BEEF-vdW run on cubic Ag7Al (space group Fm-3m), Ge_{Al}, 1 in 4 (remark: doubtful: it includes the strain energy of another functional's geometry) finished: ΔE_sub = 0.56 eV
r2SCAN run on orthorhombic Cu2HgGeS2Te2 (space group Fmm2), Zn_{Cu}, 1 in 8 finished: N(E) within ~0.4 eV of EF = 0.147 states/eV per atom
PBEsol run on monoclinic Ir13AuRh2 (space group C2), far pair (remark: doubtful) finished: pair association energy (negative favors association) = 0.045 eV
mBEEF run on hexagonal thallium(I) orthoborate (space group P63/m), Ga_{B}, 1 in 4 (remark: doubtful: it includes the strain energy of another functional's geometry) finished: ΔE_sub = 2.63 eV
TASK run on monoclinic calcium strontium orthosilicate (space group P21/m), Sb_{Si}, 1 in 4 finished: total magnetic moment per cell = 1 μB, maximum local spin moment = 0.225 μB
r2SCAN run on tetragonal ordered TiTa0.5Nb0.5Al6 (space group P4/mmm), Hg_{Al} (next to 8 Al and 4 Nb), 2.08% Hg finished: a = 3.838 Å, unit-cell parameter c = 17.17 Å, average distance from the dopant site to its 12 nearest neighbors = 2.875 Å, change in average atomic volume = 0.807 %
r²SCAN+SOC run on hexagonal Ag2In (space group P-6m2), Sn_{In} (site 1 of 3), 1 in 16 (remark: doubtful: it includes the strain energy of another functional's geometry) finished: ΔE_sub = 0.47 eV
PET-MAD-S 1.6 (machine-learned potential) run on monoclinic Tl2HgBr4 (space group C2/m), (001)-oriented surface, 7.7 Å film finished: surface formation energy = 0.08 J/m2
r2SCAN run on monoclinic Co2Ti3Ge4 (space group C2/m) finished: volume = 14.6 Å3/atom
r2SCAN run on tetragonal Sr4Ru2CoNiSi4 (space group I-42m) finished: formation energy = -0.56 eV/atom
r2SCAN run on D03 Fe3Ga (space group Fm-3m) finished: N(E) within ~0.4 eV of EF = 0.746 states/eV per atom, spin polarisation near the Fermi level = -55.83 %, maximum local spin moment = 2.719 μB; vs measured: ordered moment = 1.7 μB (for Fe)
r2SCAN run on MoAl5 (space group P6322), Li substituting for Al (site 2 of 3), 2.5% Li finished: N(E) within ~0.4 eV of EF = 0.208 states/eV per atom